First-principles data

When hcp Dy (P6$_{3}$/mmc) is calculated with LAK, the G (polycrystalline average) is 30.2 GPa, the polycrystalline Young's modulus E is 73.6 GPa, the isotropic Poisson's ratio is 0.217, the elastic stiffness coefficient c$_{11}$ is 86.9 GPa, the elastic stiffness coefficient c$_{12}$ is 29.4 GPa and the elastic stiffness coefficient c$_{13}$ is 17.8 GPa. Measurements on it find a shear modulus of 25.4 GPa (hcp), a Young's modulus of 63.1 GPa (low reliability), a Poisson's ratio of 0.243 (derived from other measured elastic data), a C11 of 74.7 GPa (hcp, single crystal, 298 K), a C12 of 25.5 GPa (single crystal) and a C13 of 22.33 GPa (α, hcp, single crystal, 298 K, adiabatic).
We ran r2SCAN+D3 on NaI (Fm$\bar{3}$m) and found that its G (polycrystalline average) is 11.1 GPa, its polycrystalline Young's modulus E is 27.8 GPa, its isotropic Poisson's ratio is 0.254, its elastic stiffness coefficient c$_{11}$ is 40.8 GPa, its elastic stiffness coefficient c$_{12}$ is 7.8 GPa and its elastic stiffness coefficient c$_{13}$ is 7.8 GPa. Experiment gives it a shear modulus of 8.59 GPa (NaCl structure, polycrystal, 298 K, Voigt-Reuss-Hill average of single-crystal constants, from single-crystal elastic constants), a Young's modulus of 22 GPa, a Poisson's ratio of 0.274 (298.15 K), a C11 of 30.3 GPa (295 K) and a C12 of 8.9 GPa (NaCl type, single crystal, 298 K).
When NiO (Fm-3m) is calculated with r2SCAN+D3 (remark: D3 may have made this false), the G (polycrystalline average) is 102 GPa, the polycrystalline Young's modulus E is 268 GPa, the isotropic Poisson's ratio is 0.309, the elastic stiffness coefficient c$_{11}$ is 424 GPa, the elastic stiffness coefficient c$_{12}$ is 140 GPa and the elastic stiffness coefficient c$_{13}$ is 140 GPa. Experiment gives it a shear modulus of 90.8 GPa (at 298 K, from the elastic constants), a Young's modulus of 231.9 GPa (single crystal, 298 K), a Poisson's ratio of 0.28 (single crystal, 298 K), a C11 of 271 GPa (298 K, ultrasonic) and a C12 of 125 GPa.
When UO2 (Fm-3m) is calculated with r2SCAN, the G (polycrystalline average) is 86.6 GPa, the polycrystalline Young's modulus E is 227 GPa, the isotropic Poisson's ratio is 0.311, the elastic stiffness coefficient c$_{11}$ is 371 GPa, the elastic stiffness coefficient c$_{12}$ is 114 GPa and the elastic stiffness coefficient c$_{13}$ is 114 GPa. Measurements on it find a shear modulus of 83 GPa (293 K), a Young's modulus of 230 GPa (cubic, polycrystal, 293 K), a Poisson's ratio of 0.324 (fluorite, 296 K, Hill average of measured single-crystal constants, ultrasonic pulse), a C11 of 389.3 GPa (experiment of Fritz) and a C12 of 119 GPa (uraninite, 298 K).
We ran rVV10 on hcp Mg and found that its G (polycrystalline average) is 18.3 GPa, its polycrystalline Young's modulus E is 47.3 GPa, its isotropic Poisson's ratio is 0.289, its elastic stiffness coefficient c$_{11}$ is 63.2 GPa, its elastic stiffness coefficient c$_{12}$ is 30.1 GPa and its elastic stiffness coefficient c$_{13}$ is 20.7 GPa. Experiment gives it a shear modulus of 17.7 GPa (hexagonal), a Young's modulus of 45 GPa (hexagonal), a Poisson's ratio of 0.291, a C11 of 59.5 GPa (hexagonal, single crystal, 298 K), a C12 of 26.2 GPa (hcp, single crystal, 298 K) and a C13 of 21.7 GPa (experimental value quoted from the AIP Handbook).
When cubic BaF2 (Fm-3m) is calculated with LAK, the G (polycrystalline average) is 25.3 GPa, the polycrystalline Young's modulus E is 67.1 GPa, the isotropic Poisson's ratio is 0.325, the elastic stiffness coefficient c$_{11}$ is 95.6 GPa, the elastic stiffness coefficient c$_{12}$ is 47.9 GPa and the elastic stiffness coefficient c$_{13}$ is 47.9 GPa. When BaF2 (Fm-3m) is measured, the shear modulus is 25.2 GPa (295 K, Hill average of single-crystal elastic constants), the Young's modulus is 66.8 GPa (298 K, Hill average of single-crystal elastic constants), the Poisson's ratio is 0.31 (fluorite), the C11 is 90.7 GPa (frankdicksonite, single crystal, 298 K) and the C12 is 41 GPa (293 K).
When matlockite-type SrClF (P4/nmm) is calculated with PBE, the G (polycrystalline average) is 22.7 GPa, the polycrystalline Young's modulus E is 58.7 GPa, the isotropic Poisson's ratio is 0.292, the elastic stiffness coefficient c$_{11}$ is 81.8 GPa, the elastic stiffness coefficient c$_{12}$ is 25.2 GPa and the elastic stiffness coefficient c$_{13}$ is 36.6 GPa. In the lab, it shows a C11 of 93.8 GPa (ultrasonic and Brillouin scattering) and a C12 of 29.6 GPa (ultrasonic and Brillouin scattering).
When Ni$_{2}$SiO$_{4}$ spinel is calculated with PBE+D3 (remark: D3 may have made this false), the G (polycrystalline average) is 89.5 GPa, the polycrystalline Young's modulus E is 236 GPa, the isotropic Poisson's ratio is 0.321, the elastic stiffness coefficient c$_{11}$ is 348 GPa, the elastic stiffness coefficient c$_{12}$ is 155 GPa and the elastic stiffness coefficient c$_{13}$ is 155 GPa. In experiments on Ni2SiO4 (Fd-3m), the shear modulus is 106 GPa (spinel, single crystal, 298 K), the C11 is 366 GPa (spinel, single crystal, 298 K) and the C12 is 155 GPa (single crystal, 293 K, Brillouin spectroscopy). In experiments on Ni2SiO4 (olivine, Pnma), the Poisson's ratio is 0.29 (single crystal, 298 K, Hill average of single-crystal constants, Brillouin scattering).
When jamesonite Pb$_{4}$FeSb$_{6}$S$_{14}$ is calculated with HSEsol, the G (polycrystalline average) is 17.9 GPa, the polycrystalline Young's modulus E is 45.9 GPa, the isotropic Poisson's ratio is 0.281, the elastic stiffness coefficient c$_{11}$ is 61.7 GPa, the elastic stiffness coefficient c$_{12}$ is 20.7 GPa and the elastic stiffness coefficient c$_{13}$ is 31.5 GPa.
When rock-salt BaS (Fm-3m) is calculated with AM05, the G (polycrystalline average) is 25.2 GPa, the polycrystalline Young's modulus E is 63.3 GPa, the isotropic Poisson's ratio is 0.258, the elastic stiffness coefficient c$_{11}$ is 95.2 GPa, the elastic stiffness coefficient c$_{12}$ is 17.7 GPa and the elastic stiffness coefficient c$_{13}$ is 17.7 GPa.
When orthorhombic CsPbBr$_{3}$ is calculated with rVV10 (remark: it relaxed far from the starting structure), the G (polycrystalline average) is 6.42 GPa, the polycrystalline Young's modulus E is 17.2 GPa, the isotropic Poisson's ratio is 0.337, the elastic stiffness coefficient c$_{11}$ is 32.7 GPa, the elastic stiffness coefficient c$_{12}$ is 14.2 GPa and the elastic stiffness coefficient c$_{13}$ is 17.3 GPa. Experimentally, CsPbBr3 (Pnma) has a Young's modulus of 15.8 GPa.
When ZrSiO$_{4}$ (I4$_{1}$/amd) is calculated with rev-vdW-DF2, the G (polycrystalline average) is 101 GPa, the polycrystalline Young's modulus E is 262 GPa, the isotropic Poisson's ratio is 0.297, the elastic stiffness coefficient c$_{11}$ is 400 GPa, the elastic stiffness coefficient c$_{12}$ is 64.1 GPa and the elastic stiffness coefficient c$_{13}$ is 145 GPa. Measurements on it find a shear modulus of 108.92 GPa (zircon, single crystal, 298 K, Hill average from single-crystal elastic constants, ultrasonic pulse), a Young's modulus of 207 GPa (zircon, ceramic, sintered, 5-15% porosity), a Poisson's ratio of 0.25 (zircon, 298 K), a C11 of 423 GPa (zircon), a C12 of 70.3 GPa (ultrasonic pulse superposition and phase comparison) and a C13 of 154 GPa (zircon).
We ran B3LYP on antifluorite Be$_{2}$C and found that its G (polycrystalline average) is 238 GPa, its polycrystalline Young's modulus E is 517 GPa, its isotropic Poisson's ratio is 0.0857, its elastic stiffness coefficient c$_{11}$ is 607 GPa, its elastic stiffness coefficient c$_{12}$ is 8.3 GPa and its elastic stiffness coefficient c$_{13}$ is 8.3 GPa. Experimentally, Be2C (Fm-3m) has a Young's modulus of 350 GPa (cubic, 293 K) and a Poisson's ratio of 0.1 (ceramic, 298 K, hot pressed, 92% dense, 90-96% pure).
We ran revPBE on rock-salt KBr (Fm$\bar{3}$m) and found that its G (polycrystalline average) is 6.41 GPa, its polycrystalline Young's modulus E is 16.0 GPa, its isotropic Poisson's ratio is 0.248, its elastic stiffness coefficient c$_{11}$ is 22.1 GPa, its elastic stiffness coefficient c$_{12}$ is 4.8 GPa and its elastic stiffness coefficient c$_{13}$ is 4.8 GPa. Experimentally, it has a shear modulus of 7.86 GPa (rock salt, 300 K, Hill average of single-crystal constants, ultrasonic pulse), a Young's modulus of 27 GPa, a Poisson's ratio of 0.283 (rock salt, 298 K, Hill average of single-crystal constants, ultrasonic pulse), a C11 of 34.6 GPa (rock-salt, single crystal, 293 K) and a C12 of 5.8 GPa (adiabatic).
We ran HSE06 on TbN (Fm-3m) and found that its G (polycrystalline average) is 130 GPa, its polycrystalline Young's modulus E is 311 GPa, its isotropic Poisson's ratio is 0.197, its elastic stiffness coefficient c$_{11}$ is 344 GPa, its elastic stiffness coefficient c$_{12}$ is 84.2 GPa and its elastic stiffness coefficient c$_{13}$ is 84.2 GPa.
When zinc-blende BP (F$\bar{4}$3m) is calculated with r2SCAN+D4, the G (polycrystalline average) is 176 GPa, the polycrystalline Young's modulus E is 394 GPa, the isotropic Poisson's ratio is 0.118, the elastic stiffness coefficient c$_{11}$ is 366 GPa, the elastic stiffness coefficient c$_{12}$ is 75.6 GPa and the elastic stiffness coefficient c$_{13}$ is 75.6 GPa. When BP (F-43m) is measured, the shear modulus is 136 GPa, the Young's modulus is 324 GPa, the Poisson's ratio is 0.19, the C11 is 315 GPa (cubic, single crystal, 298 K) and the C12 is 100 GPa (zincblende, 298 K, Brillouin scattering).
When K2Hg(CN)4 (Fd-3m) is calculated with BLYP, the G (polycrystalline average) is 3.56 GPa, the polycrystalline Young's modulus E is 9.83 GPa, the isotropic Poisson's ratio is 0.379, the elastic stiffness coefficient c$_{11}$ is 19.3 GPa, the elastic stiffness coefficient c$_{12}$ is 10.7 GPa and the elastic stiffness coefficient c$_{13}$ is 10.7 GPa.
We ran r2SCAN+rVV10 on palmierite-type Sr$_{3}$(PO$_{4}$)$_{2}$ and found that its G (polycrystalline average) is 54.2 GPa, its polycrystalline Young's modulus E is 138 GPa, its isotropic Poisson's ratio is 0.276, its elastic stiffness coefficient c$_{11}$ is 169 GPa, its elastic stiffness coefficient c$_{12}$ is 67.5 GPa and its elastic stiffness coefficient c$_{13}$ is 59.2 GPa.
When rock-salt KF is calculated with revTPSS, the G (polycrystalline average) is 16.7 GPa, the polycrystalline Young's modulus E is 41.9 GPa, the isotropic Poisson's ratio is 0.256, the elastic stiffness coefficient c$_{11}$ is 58.9 GPa, the elastic stiffness coefficient c$_{12}$ is 13.4 GPa and the elastic stiffness coefficient c$_{13}$ is 13.4 GPa. When it is measured, the shear modulus is 16 GPa, the Young's modulus is 41 GPa, the Poisson's ratio is 0.28, the C11 is 65.6 GPa (NaCl structure, single crystal, 298 K, adiabatic, ultrasonic) and the C12 is 14.6 GPa (single crystal, 300 K).
We ran r2SCAN0 on BaMnF$_{4}$ (Cmc2$_{1}$) and found that its G (polycrystalline average) is 25.4 GPa, its polycrystalline Young's modulus E is 66.8 GPa, its isotropic Poisson's ratio is 0.316, its elastic stiffness coefficient c$_{11}$ is 149 GPa, its elastic stiffness coefficient c$_{12}$ is 40.3 GPa and its elastic stiffness coefficient c$_{13}$ is 61.9 GPa.
We ran vdW-DF3-opt2 on scheelite LiGdF$_{4}$ and found that its G (polycrystalline average) is 30.5 GPa, its polycrystalline Young's modulus E is 81.4 GPa, its isotropic Poisson's ratio is 0.333, its elastic stiffness coefficient c$_{11}$ is 113 GPa, its elastic stiffness coefficient c$_{12}$ is 56.1 GPa and its elastic stiffness coefficient c$_{13}$ is 62.4 GPa.
We ran HSEsol on Ta4AlC3 (P63/mmc) and found that its G (polycrystalline average) is 170 GPa, its polycrystalline Young's modulus E is 421 GPa, its isotropic Poisson's ratio is 0.238, its elastic stiffness coefficient c$_{11}$ is 518 GPa, its elastic stiffness coefficient c$_{12}$ is 151 GPa and its elastic stiffness coefficient c$_{13}$ is 149 GPa. As measured, Ta4AlC3 (P63/mmc) has a shear modulus of 132 GPa (β, 413 MAX phase), a Young's modulus of 324 GPa and a Poisson's ratio of 0.23 (β).
We ran MS2 on θ-CuAl$_{2}$ and found that its G (polycrystalline average) is 48.5 GPa, its polycrystalline Young's modulus E is 127 GPa, its isotropic Poisson's ratio is 0.310, its elastic stiffness coefficient c$_{11}$ is 197 GPa, its elastic stiffness coefficient c$_{12}$ is 71.6 GPa and its elastic stiffness coefficient c$_{13}$ is 63.8 GPa. In the lab, it shows a shear modulus of 41.4 GPa (4.2 K, ultrasonic pulse-echo), a Young's modulus of 109.9 GPa (theta phase, 4.2 K, pulse-echo-overlap ultrasound) and a Poisson's ratio of 0.34 (4.2 K, ultrasonic pulse-echo).
When phenakite (Be$_{2}$SiO$_{4}$) is calculated with r2SCAN, the G (polycrystalline average) is 104 GPa, the polycrystalline Young's modulus E is 264 GPa, the isotropic Poisson's ratio is 0.269, the elastic stiffness coefficient c$_{11}$ is 334 GPa, the elastic stiffness coefficient c$_{12}$ is 140 GPa and the elastic stiffness coefficient c$_{13}$ is 91.0 GPa. As measured, it has a shear modulus of 98.9 GPa (isotropic average of measured elastic constants), a C11 of 341.9 GPa, a C12 of 148 GPa and a C13 of 136 GPa (phenacite, single crystal, 298 K).
We ran optB88-vdW on C14 TiCr$_{2}$ (P6$_{3}$/mmc) and found that its G (polycrystalline average) is 65.0 GPa, its polycrystalline Young's modulus E is 176 GPa, its isotropic Poisson's ratio is 0.354, its elastic stiffness coefficient c$_{11}$ is 310 GPa, its elastic stiffness coefficient c$_{12}$ is 147 GPa and its elastic stiffness coefficient c$_{13}$ is 153 GPa.
We ran r2SCAN+D3 on inverse spinel NiFe$_{2}$O$_{4}$ (Imma) (remark: D3 may have made this false) and found that its G (polycrystalline average) is 72.7 GPa, its polycrystalline Young's modulus E is 195 GPa and its isotropic Poisson's ratio is 0.341. In the lab, NiFe2O4 (Fd-3m) shows a Young's modulus of 180 GPa and a Poisson's ratio of 0.327 (polycrystal, 298 K). In the lab, NiFe2O4 (trevorite, Fd-3m) shows a shear modulus of 71.3 GPa (ultrasonic).
When bcc Cr is calculated with r2SCAN, the G (polycrystalline average) is 122 GPa, the polycrystalline Young's modulus E is 266 GPa, the isotropic Poisson's ratio is 0.0877, the elastic stiffness coefficient c$_{11}$ is 305 GPa, the elastic stiffness coefficient c$_{12}$ is 9.1 GPa and the elastic stiffness coefficient c$_{13}$ is 9.1 GPa. As measured, it has a shear modulus of 115.3 GPa (bcc), a Young's modulus of 279 GPa (293 K), a Poisson's ratio of 0.21 (293 K), a C11 of 339.8 GPa (bcc, 298 K) and a C12 of 67 GPa (bcc).
We ran MS2 on 211 MAX phase Ta$_{2}$AlC and found that its G (polycrystalline average) is 132 GPa, its polycrystalline Young's modulus E is 328 GPa, its isotropic Poisson's ratio is 0.237, its elastic stiffness coefficient c$_{11}$ is 361 GPa, its elastic stiffness coefficient c$_{12}$ is 124 GPa and its elastic stiffness coefficient c$_{13}$ is 138 GPa. Experiment gives it a shear modulus of 121 GPa (polycrystal, experiment), a Young's modulus of 292 GPa (211 MAX phase) and a Poisson's ratio of 0.2 (211 MAX phase).
We ran optB86b-vdW on AuIn2 (Fm-3m) and found that its G (polycrystalline average) is 18.4 GPa, its polycrystalline Young's modulus E is 50.1 GPa, its isotropic Poisson's ratio is 0.363, its elastic stiffness coefficient c$_{11}$ is 83.6 GPa, its elastic stiffness coefficient c$_{12}$ is 49.4 GPa and its elastic stiffness coefficient c$_{13}$ is 49.4 GPa.
We ran RPBE on CsMnBr3 (P63/mmc) and found that its G (polycrystalline average) is 2.73 GPa, its polycrystalline Young's modulus E is 7.38 GPa, its isotropic Poisson's ratio is 0.351, its elastic stiffness coefficient c$_{11}$ is 13.3 GPa, its elastic stiffness coefficient c$_{12}$ is 5.1 GPa and its elastic stiffness coefficient c$_{13}$ is 2.9 GPa.
We ran BLYP on BaV2O6·H2O (P212121) (remark: it relaxed far from the starting structure) and found that its G (polycrystalline average) is 13.5 GPa, its polycrystalline Young's modulus E is 31.4 GPa, its isotropic Poisson's ratio is 0.164, its elastic stiffness coefficient c$_{11}$ is 44.6 GPa, its elastic stiffness coefficient c$_{12}$ is 9.4 GPa and its elastic stiffness coefficient c$_{13}$ is 6.8 GPa.
When hexagonal MgB$_{2}$ is calculated with HSE06+D3, the G (polycrystalline average) is 139 GPa, the polycrystalline Young's modulus E is 325 GPa, the isotropic Poisson's ratio is 0.169, the elastic stiffness coefficient c$_{11}$ is 468 GPa, the elastic stiffness coefficient c$_{12}$ is 64.5 GPa and the elastic stiffness coefficient c$_{13}$ is 37.2 GPa. In experiments on it, the shear modulus is 115.6 GPa (polycrystal, 295 K, resonant ultrasound spectroscopy), the Young's modulus is 385 GPa (single crystal, 60 mN load, inclusion grains in sintered sample, nanoindentation) and the Poisson's ratio is 0.183 (ceramic, resonant ultrasound spectroscopy).